DFT results

Task: estimate the r²SCAN0 result for trigonal Ba₂MgF₆ in P3̄m1, trigonal.
Answer: cell volume per atom 14.1 Å^3/atom

Task: estimate the PBE result for triclinic CaSiB₂O₆ in P1, triclinic.
Answer: density ρ 3.00 g/cm³, energy above the lowest-energy combination of other phases 90 meV atom⁻¹ and atomization energy per atom 6.42 eV atom⁻¹

Task: estimate the the learned potential PET-OMATPES, at its own relaxed structure and not DFT's result for trigonal CdNiC₂N₂ in P31m, trigonal.
Answer: equilibrium volume predicted by a machine-learned interatomic potential 13.82 Å^3/atom, E_f (MLIP energies, MLIP-relaxed geometries) 0.355 eV atom⁻¹ and ML-potential decomposition energy (negative if stable, all structures relaxed with the same potential) 384 meV atom⁻¹

Task: estimate the r²SCAN+D4 result for the orthorhombic PON(010) surface in Pca2₁, orthorhombic.
Answer: surface energy σ 0.13 J/m^2

Q: What does HSE06 give for rhombohedral CsSc₂InSe₄ in R3̄m, rhombohedral?
A: The calculated min. direct gap is 2.00 eV.

Task: estimate the PBE result for Rb4ZnSb2 in R-3m.
Answer: cell volume per atom 48.9 Å^3/atom

Q: What does r2SCAN give for tetragonal Co₈Ni₃Cu₃ in P4/mmm, tetragonal?
A: The density ρ is 9.11 g/cm³, the energy above the lowest-energy combination of other phases is 47 meV atom⁻¹, the atomization energy per atom is 4.50 eV atom⁻¹ and the N(EF) is 0.68 per eV per atom.

Q: What does PBE give for rhombohedral V₂AlB₆ in R3̄m, rhombohedral?
A: The cell volume per atom is 8.0 Å^3/atom.

Q: What does r2SCAN give for tetragonal FeRh₈ in I4/mmm, tetragonal?
A: The density ρ is 11.92 g/cm³, the energy above the lowest-energy combination of other phases is 34 meV atom⁻¹, the atomization energy per atom is 5.38 eV atom⁻¹ and the N(EF) is 1.24 per eV per atom.

Q: What does PBE+U give for tetragonal CsNiO₂ in I4̄2d, tetragonal?
A: The magnetic moment is 0.00 Bohr magnetons per atom.

Task: estimate the r²SCAN+rVV10 result for orthorhombic LiF in Immm, orthorhombic.
Answer: cell volume per atom 9.4 Å^3/atom
In experiments on LiF (Fm-3m), the volume is 8.17 Å³/atom (diffraction).

Q: What does r²SCAN+U give for natrochalcite-type NaCo₂Mo₂O₁₀H₃?
A: The E_form is -1.67 eV atom⁻¹.

Q: What does HSE06 give for rhombohedral KLuO₂ in R3̄m, rhombohedral?
A: The calculated min. direct gap is 5.38 eV and the density ρ is 6.65 g/cm³.

Task: estimate the PBE result for Lu3GaO6 in P21/c.
Answer: E_form -3.00 eV atom⁻¹

Q: What does r2SCAN give for tetragonal Li₃PO₄ in I4̄2m, tetragonal?
A: The cell volume per atom is 9.6 Å^3/atom.
When Li3PO4 (Pnma) is measured, the volume is 9.89 Å³/atom (diffraction).

Task: estimate the HSEsol result for orthorhombic CsNaP₃ in Fmmm, orthorhombic.
Answer: magnetic moment 0.00 Bohr magnetons per atom